Computed values

Al2 As1 In3 Sb4 (No. 160), under 0.5 GPa by HSE06 hybrid DFT -> calculated minimum vertical band gap 0.335 eV
Na1 Pt2 Se3 (No. 166) by r2SCAN+D3(BJ) -> hole effective mass (harmonic mean over directions) 0.577 mₑ
Ca1 Mg2 Pt3 (No. 123), cell parameters taken from CaMg2Au3 by HSE12 -> lowest zone-center optical phonon frequency (negative if imaginary) 49.54 cm^-1
Cr2 Ir1 (No. 63), [100]–[010] shear strain: +3.38% by HISS -> calculated bandgap 0.00 eV
Sr2CrNbO6 (C2/m) by r2SCAN meta-GGA (remark: not the ground state) -> max. atomic spin moment ms 2.484 μB
γ''-NbNi3 (No. 139) by HSE06 hybrid DFT -> DOS within ~0.2 eV of EF 0.275 states/eV per atom, average band velocity magnitude at EF 5.997 10⁵ m/s
Te2 Ti3 (No. 139) by r2SCAN+D3(BJ) -> DOS within ~0.2 eV of EF 0.735 states/eV per atom
Ti2Pt2NiCuAl2 (P-4m2), -3% uniaxial strain along [001], other dimensions held by DFT (PBEsol) -> ⟨dNN⟩ 2.591 Å, shortest Ni nearest-neighbour distance 2.583 Å, maximum first-shell bond length around nickel 2.599 Å
Au2 Cu1 Si1 (No. 123) by HSE06 hybrid DFT (remark: doubtful: it includes the strain energy of another functional's geometry) -> formation enthalpy 0.11 eV per atom
AuIn (P63/mmc) by HSEsol+SOC -> lowest zone-center optical phonon frequency (negative if imaginary) 64.54 cm^-1
Ag2LaAs2 (P-3m1) by HSE12 -> V/N 23.4 Å3/atom
hexagonal GaN, (10-10) biaxial strain, ε = +2% by PET-OMat-S (machine-learned potential) -> V/N 12.1 Å3/atom [measured: unstrained GaN (P63mc): volume = 11.52 Å³/atom (diffraction)]
Pd2 Ta3 Zn1 (No. 99), cell parameters taken from Zr3Pd2Zn by r2SCAN meta-GGA -> ⟨dNN⟩ 2.802 Å, average distance from the Ta site to the atoms in its nearest-neighbour shell 3.082 Å
Br4 Ge1 K2 (No. 12), (001) biaxial strain, ε = -1% by DFT-LDA -> V/N 28.8 Å3/atom
In2O3 (P63/mmc), at 4 GPa by BLYP -> V/N 14.3 Å3/atom [measured: In2O3 (R-3c) at ambient pressure: volume = 12.61 Å³/atom (diffraction)]
LaYSeTe (R3m) by vdW-DF3-opt2 -> DOS within ~0.2 eV of EF 0.471 states/eV per atom, average band velocity magnitude at EF 4.503 10⁵ m/s
Ca2 Cd1 O3 (No. 164) by WC -> calculated minimum vertical band gap 2.600 eV
zinc-blende AlP (No. 216), uniaxial strain ∥ [111]: +1.2% by DFT-LDA -> lowest zone-center optical phonon frequency (negative if imaginary) 434.3 cm^-1, average high-frequency dielectric constant 8.342, isotropically averaged refractive index n(λ → ∞) 2.888, birefringence (ne − no) 0.016 [measured: unstrained AlP (F-43m): electronic permittivity = 7.54, refractive index = 2.97 (at the band gap energy)]
GaAl4AsSb4 (R3m), -1.5% biaxial strain in the (0001) plane by HISS -> calculated minimum vertical band gap 0.827 eV, E(ε) − E(0) 5.469 meV per atom, average in-plane normal stress (+ tensile, − compressive) -2.163 GPa
B2 F8 V1 (No. 12) by r2SCAN meta-GGA -> calculated bandgap 2.95 eV
Ga2 In1 Zr1 (No. 119) by SCAN -> V/N 18.7 Å3/atom
SrCu5 (F-43m) by DFT (PBEsol) -> DOS within ~0.4 eV of EF 0.484 states/eV per atom, highest Γ-point phonon frequency of the simulation cell 268.7 cm^-1
Ga1 H1 I1 (No. 71) by r2SCAN meta-GGA -> calculated bandgap 2.53 eV
As1 Hf1 P1 Ta1 (No. 187) by r2SCAN meta-GGA -> formation enthalpy -0.97 eV per atom